First-principles data

The (11-20) surface of In3AlP4 [P3m1] (6.1 Å film) was studied in PBEsol, where its ionisation energy equals 5.56 eV.
Within PW91, the (11-20) surface of wurtzite InSb [P63mc] (9.4 Å film) is found to have an ionisation energy of 4.67 eV. Measurements on InSb (F-43m) find an ionisation energy of 4.8 eV (photoemission threshold).
Within PBE, InAl2AsSb2 [Cm] is found to have an atomic volume of 29.7 Å³/atom.
Ta2TiVC4 [C2/m] was studied in PET-OMAD-S (machine-learned potential), where its VRH shear modulus G equals 166.1 GPa, its modulus of elasticity (Hill average) equals 416.6 GPa, its Voigt-Reuss-Hill Poisson ratio ν_VRH equals 0.254, its polycrystalline longitudinal elastic wave velocity vl equals 6.959 km s⁻¹, its vt (polycrystal) equals 3.995 km s⁻¹ and its θD from elastic constants equals 610.2 K.
Se substituting for As (next to 1 B) in Al2BAs3 [P3m1] (1 in 12) was studied in PET-MAD-S 1.6 (machine-learned potential), where its ΔE_sub equals -0.38 eV.
Within optB88-vdW, the (001) surface of CaAgZn [C2/m] (15.9 Å film) (remark: doubtful: it includes the strain energy of another functional's geometry) is found to have an E_surf of 0.91 J/m^2.
monoclinic InSe was studied in SevenNet-l3i5+D3(BJ) (machine-learned potential), where its atomic volume equals 26.3 Å³/atom.
Within PBEsol, a (11-20) slab of TaC (thickness ≈ 8 Å, V substituted for the outermost Ta) is found to have a work function of 4.07 eV.
Within PBEsol, the (100) facet of Ga3As2Sb [I-4m2] (t_film = 4.1 Å) (remark: doubtful) is found to have a separation of the film's two opposite outermost atomic planes of 3.802 angstrom.
Within HSE06@PBE, a nanosheet of 3R-MoS2 [R3m] (4L) (remark: doubtful: the step to a band edge, which was taken from another method's bands, may not hold here) is found to have a calculated Eg of 1.39 eV.
A neutral gallium monovacancy in GaAl3As4 [P1] (32-atom host supercell, chemical potentials taken from the elemental phases) was studied in revPBE (remark: doubtful: it includes the strain energy of another functional's geometry), where its defect formation enthalpy ΔHf equals 3.33 eV.
Within HSE06, the (100) facet of Al5P2As3 [I-4m2] (t_film = 7.9 Å) is found to have an ionisation energy of 5.93 eV.
MgGeBr6 [R3] was studied in SevenNet-0+D3(BJ) (machine-learned potential) (remark: without LO-TO splitting), where its highest phonon wavenumber at q = 0 (without LO–TO splitting) equals 257 cm⁻¹.
Within PBE0+D3(BJ)-ATM, the (11-20) surface of Zn2SeS [P3m1] (3.9 Å film) is found to have a calculated Eg^dir of 4.709 eV.
Within HSEsol, GeSi3 [R3m] is found to have a calculated max. energy gap near EF of 1.117 eV and a calculated highest occupied to lowest unoccupied eigenvalue gap of 1.117 eV.
Within LDA, the (100) facet of NbAs2 [C2/m] (t_film = 8.1 Å) is found to have a density of states N(E) averaged over approximately EF ± 0.2 eV of 0.476 states/eV per atom.
The (010) facet of MoAg [P2_1/m] (t_film = 10.2 Å) was studied in PBEsol, where its mean NN distance equals 2.544 angstrom, its separation of the film's two opposite outermost atomic planes equals 8.451 angstrom and its shortest interatomic distance equals 2.352 angstrom.
EuCo2As2 [I4/mmm] was studied in PBEsol, where its magnetic moment per atom equals 1.64 Bohr magnetons per atom. Measurements on EuCo2As2 (I4/mmm) find a saturation moment per atom of 1.408 μB (body-centered tetragonal ThCr2Si2 type, 2 K, high-field magnetization).
Within PBE+D3(BJ), a cadmium-on-gallium substitution in Cu2InGaSe4 [I-4] (sublattice concentration 1/4) (remark: doubtful: it includes the strain energy of another functional's geometry) is found to have a ΔE_sub of 0.54 eV.
Within PBE, Heusler AuAgZn2 is found to have a density of states N(E) averaged over approximately EF ± 0.4 eV of 0.253 states/eV per atom.
chalcopyrite CuGaSe2 was studied in LDA, where its calculated Eg equals 0.25 eV. Measurements on it find a band gap of 1.7 eV (chalcopyrite, 298 K).
A nanosheet of BiSbTe3 [R3m] (1-layer slab) was studied in PBEsol+D3(BJ) (remark: doubtful: it includes the strain energy of another functional's geometry), where its cleavage energy equals 0.72 J/m^2.
The (11-20) facet of TlInP2 [R3m] (t_film = 10.7 Å) was studied in r2SCAN0, where its calculated Eg^dir equals 1.804 eV.
The (110) facet of β-LiAg [Pm-3m] (t_film = 4.4 Å) was studied in r2SCAN, where its density of states N(E) averaged over approximately EF ± 0.2 eV equals 0.300 states/eV per atom.
Within PBEsol, the (110) surface of delta-TiH2 [Fm-3m] (9.3 Å film) is found to have a separation of the film's two opposite outermost atomic planes of 7.881 angstrom and a shortest interatomic distance of 1.781 angstrom.
Within r2SCAN, the (010) facet of wolframite-type ScTaO4 (t_film = 5.7 Å) is found to have an ionisation energy of 7.55 eV.
Within PBEsol, a (001) film of LiTiO2 (about 8 Å thick, with In for the outermost Ti) is found to have a mean NN distance of 1.978 angstrom, a z_max − z_min of the atomic positions of 8.255 angstrom and a first-neighbor distance from a substitutional site to the film's host atoms of 2.041 angstrom.
A neutral tantalum monovacancy in C15 TaV2 (24-atom cell, V-rich growth conditions) was studied in MACE-MPA-0 (machine-learned potential), where its defect formation enthalpy ΔHf equals 4.48 eV.
A carbon-on-arsenic substitution in Ga2AlP2As [P3m1] (sublattice concentration 1/4) was studied in r2SCAN, where its ΔE_sub equals 2.53 eV.
Within PBEsol, an antimony-on-tin substitution in TiSnS4 [Imma] (sublattice concentration 1/6) is found to have a ΔE_sub of 0.52 eV.
In3GaAlSb5 [Pm] was studied in PET-OMAD-S (machine-learned potential), where its VRH shear modulus G equals 22.98 GPa, its modulus of elasticity (Hill average) equals 59.10 GPa, its largest normal-mode wavenumber at the simulation cell's Brillouin-zone center equals 309.2 cm⁻¹, its alloy formation enthalpy from the Cm parent compounds Ga4AlSb5 and In4AlSb5 equals 5.623 meV atom⁻¹, its Voigt-Reuss-Hill Poisson ratio ν_VRH equals 0.286 and its Vickers hardness (empirical model) equals 3.470 GPa.
A neutral antimony-on-bismuth antisite (next to 4 Se and 2 Te) in BiSbSeTe2 [P1] (30-atom host supercell, chemical potentials taken from the elemental phases) was studied in PBEsol, where its defect formation enthalpy ΔHf equals 0.31 eV.